First-principles data

Compound; Space group; Case; Theory; Remark; Result; observed
trigonal NbMo₃Se₆Te₂; P3m1, no. 156; -; TM; -; near-Fermi-level density of states (DOS, window half-width ≈ 0.4 eV) 0.285 states/eV per atom; -
tetragonal PtMn; P4/mmm, no. 123; -; MS-PBEl; doubtful: the run may have ended in a false, metastable or unconverged electronic or spin state; "near-Fermi-level density of states (DOS, window half-width ≈ 0.4 eV) 0.428 states/eV per atom; largest atomic spin magnetic moment 3.798 Bohr magnetons"; ordered moment 4.3 μB (powder, for Mn, 295 K, neutron diffraction)
monoclinic TiWNi₂Si₂; P2₁/m, no. 11; external pressure of 5 GPa; r2SCAN meta-GGA; -; near-Fermi-level density of states (DOS, window half-width ≈ 0.4 eV) 0.578 states/eV per atom; -
orthorhombic NbPt; Pnma, no. 62; -; r2SCAN meta-GGA; -; "near-Fermi-level density of states (DOS, window half-width ≈ 0.4 eV) 0.670 states/eV per atom; arithmetic mean of the Voigt and Reuss shear moduli 72.52 GPa; VRH Young's modulus 197.2 GPa; polycrystalline Poisson's ratio ν (Hill average) 0.360; polycrystalline longitudinal elastic wave velocity vl 4.793 km/s; transverse acoustic velocity vT in polycrystalline form 2.242 km/s"; -
orthorhombic ZrIrSi; Pnma, no. 62; -; HISS; -; near-Fermi-level density of states (DOS, window half-width ≈ 0.4 eV) 0.412 states/eV per atom; -
MnCoNi14; Amm2; -3.6% uniaxial strain along [010]; DFT (PBEsol); -; "near-Fermi-level density of states (DOS, window half-width ≈ 0.4 eV) 1.453 states/eV per atom; DOS spin polarization near EF -48.10 %; largest atomic spin magnetic moment 2.838 Bohr magnetons; energy relative to the unstrained structure 14.89 meV atom⁻¹; stress along the uniaxial loading direction (positive for tension) -13.34 GPa"; -
tetragonal Ca₃Mo₂O₇; I4/mmm, no. 139; -; DFT (PBEsol); -; near-Fermi-level density of states (DOS, window half-width ≈ 0.4 eV) 0.384 states/eV per atom; -
trigonal CoRu; P3̄m1, no. 164; -; DFT (PBEsol); -; "near-Fermi-level density of states (DOS, window half-width ≈ 0.4 eV) 1.620 states/eV per atom; DOS spin polarization near EF -31.67 %"; -
monoclinic SnPt₂MoS₈; P2/m, no. 10; cell parameters taken from SnPt₂MoSe₈; vdW-DF3-opt2; -; near-Fermi-level density of states (DOS, window half-width ≈ 0.4 eV) 0.349 states/eV per atom; -
tetragonal Fe₅GaIn₂; P4/mmm, no. 123; external pressure of 15 GPa; DFT (PBEsol); -; "near-Fermi-level density of states (DOS, window half-width ≈ 0.4 eV) 1.069 states/eV per atom; DOS spin polarization near EF -37.29 %; largest atomic spin magnetic moment 2.579 Bohr magnetons"; -
monoclinic VTaS₄; P2/c, no. 13; -; HSE06 hybrid DFT; doubtful: the cells may be in different spin or electronic states, so their differences needn't come from the stated change; near-Fermi-level density of states (DOS, window half-width ≈ 0.4 eV) 0.394 states/eV per atom; -
orthorhombic Pb₂CdSnTe₄; Cccm, no. 66; -; r2SCAN meta-GGA; -; near-Fermi-level density of states (DOS, window half-width ≈ 0.4 eV) 0.073 states/eV per atom; -